Simulation summary

Task: estimate the r2SCAN result for a Sn atom occupying an Al lattice site (Sn_Al) in AlB2N2P (I-4m2) (x_Sn = 20%).
Answer: a-axis length 3.155 Å, unit cell dimension c 12.37 Å, average bond length at the dopant site (4 nearest neighbors) 2.030 Å and relative change in mean atomic volume 9.598 %

Task: estimate the PET-MAD-S 1.6 (machine-learned potential) result for the (0001) surface of Ag8Cu (R-3) (13.8 Å film).
Answer: surface energy σ 0.9 J m⁻²

Q: What does PBEsol give for Cd6MgSeTe6 (R3m)?
A: The second-order elastic constant C13 is 28.03 GPa, the second-order elastic constant C33 is 67.21 GPa, the second-order elastic constant C44 is 12.19 GPa and the Poisson's ratio (Voigt–Reuss–Hill average) is 0.347.

Q: What does r2SCAN give for a neutral Cu monovacancy (v_Cu) (site 1 of 2) in VCu3S2Te2 (Cmm2) (calculated in a cell of 32 atoms)?
A: The calculated maximum gap around the Fermi energy is 0.675 eV and the calculated energy gap between occupied and unoccupied states is 0.000 eV.

Q: What does PBEsol give for SnMn2Sr2O8(110) surface (C2/m) (d_slab = 10.4 Å)?
A: The magnetic moment per atom is 0.5 Bohr magnetons per atom.

Q: What does PBEsol give for Al4CoRhRu2 (R3m)?
A: The V/N is 13 A^3/atom.

Q: What does PBEsol give for Al3CuY2 (Cm)?
A: The bulk modulus B is 83 GPa.

Task: estimate the r2SCAN result for an As atom occupying a Se lattice site (As_Se) in In5AgS4Se4 (P-42m) (on 1 of 8 sublattice sites).
Answer: a-axis length 5.709 Å, unit cell dimension c 11.78 Å, average bond length at the dopant site (3 nearest neighbors) 2.572 Å and relative change in mean atomic volume -0.626 %

Q: What does r2SCAN give for CuIrZr(100) surface (Cmcm) (d_slab = 4.2 Å)?
A: The surface energy σ is 2.1 J m⁻².

Q: What does r2SCAN give for the (110) surface of Sc2PtSn (P4/mmm) (9.3 Å film)?
A: The ⟨d_NN⟩ is 2.835 Å, the slab thickness between the outermost nuclei is 7.356 Å and the min. internuclear distance is 2.623 Å.

Q: What does LDA give for Al3Ca2Se6 (C2/m)?
A: The ΔH_f is -1.2 eV per atom.

Q: What does MACE-MPA-0 (machine-learned potential) give for the (100) surface of YbNi2P2 (I4/mmm) (5.8 Å film)?
A: The surface energy σ is 1.4 J m⁻².

Task: estimate the LDA+U result for a neutral Co-on-In antisite in InCoF6 (R-3) (32-atom cell).
Answer: total magnetic moment per cell 19.99 μ_B and largest local magnetic moment (spin contribution) 3.196 μ_B

Q: What does GAM give for a neutral C interstitial defect (C_i) in Cd3Zr (Pm-3m) (32-atom host supercell, Cd-rich regime) (remark: doubtful: it includes the strain energy of another functional's geometry)?
A: The formation energy E_f is 1.9 eV.

Q: What does HSE06 give for BiGaPt2Zr2 (I-42d)?
A: The V/N is 21 A^3/atom.

Q: What does r2SCAN+SOC give for a neutral Pd monovacancy (V_Pd) (6-fold site) in AuPd8Sr3 (C2/m) (relative to the pure elements, supercell of 36 atoms) (remark: doubtful: it includes the strain energy of another functional's geometry)?
A: The formation energy E_f is 0.8 eV.

Q: What does r2SCAN+SOC give for Cd substituting for Ga (12-fold site) in CaPtGa5 (P4/mmm) (1 in 20)?
A: The substitution energy is 0.1 eV.

Task: estimate the PET-OMAD-S (machine-learned potential) result for MgV2O6 (C2/m).
Answer: V/N 13 A^3/atom
When it is measured, the volume is 11.28 Å³/atom (diffraction).

Task: estimate the PBEsol result for CuPd2Sc3(10-10) surface (P-3m1) (d_slab = 8.0 Å).
Answer: electronic DOS in a window of about ±0.2 eV centered on the Fermi energy 0.777 states/eV per atom

Q: What does r2SCAN+SOC give for Ru5Ti4Si (P4/mmm) (remark: doubtful: it includes the strain energy of another functional's geometry)?
A: The ΔH_f is -0.8 eV per atom.

Task: estimate the HSE06 result for CuS2 (R-3m).
Answer: electronic DOS in a window of about ±0.4 eV centered on the Fermi energy 0.334 states/eV per atom

Task: estimate the PBEsol result for a neutral F monovacancy (V_F) in HfMnF6 (Fm-3m) (calculated in a cell of 32 atoms).
Answer: total magnetic moment per cell 19 μ_B and largest local magnetic moment (spin contribution) 4.369 μ_B

Q: What does MACE-MPA-0 (machine-learned potential) give for a neutral Sc monovacancy (V_Sc) (site 1 of 3) in Sc3PTe (P-1) (relative to the pure elements, supercell of 30 atoms)?
A: The formation energy E_f is 1.4 eV.

Task: estimate the TM result for ordered RuAl0.5Ga1.5 (C2).
Answer: ΔH_f -0.6 eV per atom